[DFT (r2SCAN)] tetragonal SnGe2S3 (space group P4/mmm, #123): calculated density = 4.661 g/cm3, average nearest-neighbour interatomic distance = 2.690 Å, lattice constant a = 3.921 Å, lattice constant c = 16.69 Å, S-site bond length averaged over the 6 nearest neighbours = 2.776 Å
[DFT-PBE] orthorhombic Sn2GeSiO8 (space group Imm2, #44), -1.2% biaxial strain in the (001) plane: average volume per atom = 10.6 A^3/atom
[hybrid DFT (HSE06)] WS2, 2D sheet: CBM depth below vacuum = 3.58 eV
[PBE+D3(BJ)] monoclinic TaMo3S5Te3 (space group Pm, #6), -2.4% biaxial strain in the (001) plane: density of states within about 0.4 eV of the Fermi energy = 0.279 states/eV per atom, elastic strain energy = 16.21 meV/atom, average of the two in-plane principal stresses (tension taken as positive) = -5.566 GPa
[rev-vdW-DF2] rhombohedral Pt2Si3C3Sn2 (space group R3m, #160): density of states within about 0.2 eV of the Fermi energy = 0.214 states/eV per atom
[PBEsol+SOC] monoclinic W3MoS2Se6 (space group Pm, #6): harmonic mean of the directional hole effective masses = 0.815 m_0
[DFT-PBE] trigonal IrCo2 (space group P-3m1, #164), at 10 GPa (remark: not the ground state): density of states within about 0.2 eV of the Fermi energy = 1.277 states/eV per atom, average electron speed at the Fermi level = 3.288 10⁵ m/s, spin polarization near EF = -13.78 %, largest single-site spin moment (m_max) = 1.609 μB
[DFT-PBEsol] cubic Sr2InVO6 (space group Fm-3m, #225): effective mass of electrons = 2.11 m_0
[revTPSS] LiScSTe (space group Pmm2), -3% biaxial strain in the (001) plane, other dimensions held: elastic strain energy = 21.61 meV/atom, average of the two in-plane principal stresses (tension taken as positive) = -5.081 GPa
[DFT (r2SCAN)] monoclinic Ta5NbN6 (space group Cm, #8), +1% biaxial strain in the (010) plane: calculated band gap Eg = 0.00 eV
[WC] L21 MnRh2Ti: density of states within about 0.2 eV of the Fermi energy = 0.316 states/eV per atom, average electron speed at the Fermi level = 3.784 10⁵ m/s, spin polarization near EF = -17.50 %, largest single-site spin moment (m_max) = 3.675 μB
[DFT-PBE] Ti2TaNi3Ge3 (space group Amm2): calculated density = 8.754 g/cm3, average nearest-neighbour interatomic distance = 2.475 Å, lattice constant a = 3.722 Å, unit-cell edge length b = 10.87 Å, lattice constant c = 6.291 Å, average distance from the Ni site to its first coordination shell = 2.667 Å
[DFT-PBE] wurtzite InSb (space group P63mc), +0.8% uniaxial strain along [1-100] (remark: without LO-TO splitting): ω_max(Γ) = 166 1/cm; vs observed: unstrained InSb (zinc blende, F-43m): highest zone-centre phonon = 180 cm⁻¹ (Raman spectroscopy)
[MS2] orthorhombic SnGeSi2O8 (space group Imm2, #44): effective mass of electrons = 0.30 m_0
[MACE-MPA-0 (machine-learned potential)] monoclinic Ga2NAs (space group Cm, #8), +1% biaxial strain in the (001) plane, other dimensions held: elastic strain energy = 1.499 meV/atom, average of the two in-plane principal stresses (tension taken as positive) = 1.374 GPa
[DFT (r2SCAN)] monoclinic Ba2MnOF6 (space group Cc, #9): magnetic moment per atom = 0.30 Bohr magnetons per atom
[revPBE+D3(BJ)] rhombohedral GaAlAsSb (space group R3m, #160): calculated band gap Eg = 0.00 eV
[DFT-PBEsol] CsCl-type TiRu, at 7.5 GPa: density of states within about 0.2 eV of the Fermi energy = 0.253 states/eV per atom, average electron speed at the Fermi level = 7.600 10⁵ m/s, melting point = 2726 K; vs observed: TiRu (CsCl, Pm-3m) at ambient pressure: melting point = 2130 °C (congruent)
[DFT-PBE] hexagonal Y2O2S (space group P-3m1, #164), +2% biaxial strain in the (11-20) plane, other dimensions held: average nearest-neighbour interatomic distance = 2.417 Å, shortest S–X distance (X in the first shell) = 2.926 Å, distance from S to its farthest first-shell neighbor = 2.952 Å
[DFT-PBEsol] V3InN4 (space group Pm-3m) (remark: not the ground state): formation energy per atom = -0.52 eV atom⁻¹
[DFT-PBEsol] Fe2CoNi (space group P4mm), +0.75% uniaxial strain along [100]: lattice constant c = 20.83 Å, calculated density = 8.801 g/cm3, average nearest-neighbour interatomic distance = 2.472 Å, shortest Fe–X distance (X in the first shell) = 2.457 Å, distance from Fe to its farthest first-shell neighbor = 2.501 Å, ⟨ε⊥⟩ = -0.201 %
[PET-OMat-S (machine-learned potential)] trigonal TaNbCN (space group P3m1, #156), -2.4% biaxial strain in the (11-20) plane: average volume per atom = 13.6 A^3/atom
[MACE-MPA-0 (machine-learned potential)] tetragonal SrAl2SnO6 (space group P4/mmm, #123) (remark: doubtful: the cell is unstable against strain in DFT): c44 = 34.90 GPa
[DFT (r2SCAN)] rhombohedral Li4Co3NiO8 (space group R-3m, #166): magnetic moment per atom = 0.06 Bohr magnetons per atom
[DFT-PBE] layered perovskite Sr2RuO4 (space group I4/mmm, #139), +0.75% shear strain between [100] and [001]: average nearest-neighbour interatomic distance = 2.132 Å, shortest Ru–X distance (X in the first shell) = 1.942 Å, distance from Ru to its farthest first-shell neighbor = 2.096 Å
[AM05] monoclinic ordered InP0.2As0.8 (space group Cm, #8), -4.5% biaxial strain in the (001) plane: elastic strain energy = 35.33 meV/atom, average of the two in-plane principal stresses (tension taken as positive) = -4.610 GPa
[DFT-PBE] orthorhombic Pb2FeTaO6 (space group Pmm2, #25), +2% biaxial strain in the (010) plane (remark: not the ground state): distance from Pb to its farthest first-shell neighbor = 2.793 Å, (010) out-of-plane strain = -1.710 %
[DFT-PBEsol] cubic LaBe (space group Pm-3m, #221): calculated density = 5.478 g/cm3, average nearest-neighbour interatomic distance = 3.077 Å, lattice constant a = 3.553 Å, Be-site bond length averaged over the 8 nearest neighbours = 3.077 Å
[revTPSS] Re3Te2Se2Br, 2D sheet: CBM depth below vacuum = 5.07 eV
[DFT-PBEsol] rhombohedral CaCdC2O6 (space group R-3, #148): formation energy per atom = -1.89 eV atom⁻¹
[PET-OMat-S (machine-learned potential)] trigonal RuCoVSi6 (space group P3m1, #156): c44 = 102.8 GPa
[revTPSS] C15 CaPd2 (space group Fd-3m, #227): calculated band gap Eg = 0.00 eV